Simulation summary

Bi3Sb5 (R3m), +6.75% shear strain between [0001] and [11-20]; SCAN; calculated electronic band gap: 0.00 eV
CdZnSe2 (P-4m2); DFT (PBEsol); calculated electronic band gap: 0.70 eV; vs experiment: CdZnSe2 (alloy, F-43m): band gap = 2.1 eV (experimental value quoted from Adachi's 2009 compilation)
PZT 50/50 (P4/mmm, #123); HSEsol (remark: doubtful: the step to a band edge, which was taken from another method's bands, may not hold here); calculated electronic band gap: 3.47 eV
yttrium gallium nitride (Y$_5$GaN$_6$) (P-6m2, #187); DFT-LDA; calculated electronic band gap: 1.05 eV
wolframite-type manganese tungstate; DFT (PBE); calculated electronic band gap: 0.68 eV
natisite-type lithium titanium silicate, -0.75% biaxial strain in the (001) plane; HSEsol; calculated electronic band gap: 5.19 eV
MgZn3O4 (P3m1); HSE06@PBE; calculated electronic band gap: 2.86 eV; vs experiment: MgZn3O4 (alloy, P63mc): band gap = 3.83 eV (film, optical absorption)
calcium zinc oxide (CaZn$_5$O$_6$) (P31m, #157); HSE06@PBE; calculated electronic band gap: 2.87 eV